{"formula": "orthorhombic perovskite BiInO3", "sg": "Pna21", "xc": "HSE", "theoretical smallest direct gap [eV]": 4.31}
{"formula": "MgNb2O6", "sg": "P-421m", "xc": "HSE", "theoretical smallest direct gap [eV]": 4.18, "crystal density [g/cm^3]": 4.93, "ΔE vs. competing phases [meV/atom]": 38, "lab value": "MgNb2O6 (Pbcn): optical gap = 4.2 eV (single crystal, 15 K, optical absorption edge); MgNb2O6 (columbite, Pbcn): density = 5.04 g/cm³"}
{"formula": "CePdSb", "sg": "P63/mmc", "xc": "r²SCAN", "theoretical smallest direct gap [eV]": 0.07}
{"formula": "stannite Cu2CdGeSe4", "sg": "I-42m", "xc": "HSE", "theoretical smallest direct gap [eV]": 0.93, "theoretical band gap with SOC [eV]": 0.85, "crystal density [g/cm^3]": 5.58, "ΔE vs. competing phases [meV/atom]": -13, "lab value": "band gap = 1.2 eV (α, stannite type), density = 5.45 g/cm³ (α, stannite type)"}
{"formula": "Mn2Fe(CN)6", "sg": "P-31m", "xc": "HSE", "theoretical smallest direct gap [eV]": 4.93}
{"formula": "K3Tl(TeO3)2", "sg": "P-3", "xc": "HSE", "theoretical smallest direct gap [eV]": 4.08}
{"formula": "Sc2SnTe4", "sg": "R-3m", "xc": "HSE", "theoretical smallest direct gap [eV]": 1.37, "theoretical band gap with SOC [eV]": 0.81}
{"formula": "CaSnSiO5", "sg": "C2/c", "xc": "HSE", "theoretical smallest direct gap [eV]": 5.51}
{"formula": "Cu2GeTe2Se", "sg": "Cmc21", "xc": "HSE", "theoretical smallest direct gap [eV]": 0.59}
{"formula": "Na4FeO4", "sg": "P-1", "xc": "HSE", "theoretical smallest direct gap [eV]": 2.51}
{"formula": "NaBeAs", "sg": "P63/mmc", "xc": "HSE", "theoretical smallest direct gap [eV]": 2.32}
{"formula": "MgMnTe2", "sg": "R3m", "xc": "HSE", "theoretical smallest direct gap [eV]": 3.20}
{"formula": "Sm2Si2O7", "sg": "P21/c", "xc": "HSE", "remark": "4f levels left out", "theoretical smallest direct gap [eV]": 6.50}
{"formula": "MnTaO4", "sg": "P-1", "xc": "HSE", "theoretical smallest direct gap [eV]": 3.13, "crystal density [g/cm^3]": 7.53, "ΔE vs. competing phases [meV/atom]": -9}
{"formula": "SrCaSn", "sg": "Pnma", "xc": "HSE", "theoretical smallest direct gap [eV]": 0.65, "theoretical band gap with SOC [eV]": 0.61}
{"formula": "PbSnS2", "sg": "Pmc21", "xc": "HSE06+D3", "theoretical smallest direct gap [eV]": 1.46, "theoretical band gap with SOC [eV]": 0.69, "crystal density [g/cm^3]": 6.75, "ΔE vs. competing phases [meV/atom]": -3, "lab value": "PbSnS2 (Pnma): optical gap = 1.05 eV; PbSnS2 (teallite, Pnma): density = 6.36 g/cm³ (measured on mineral)"}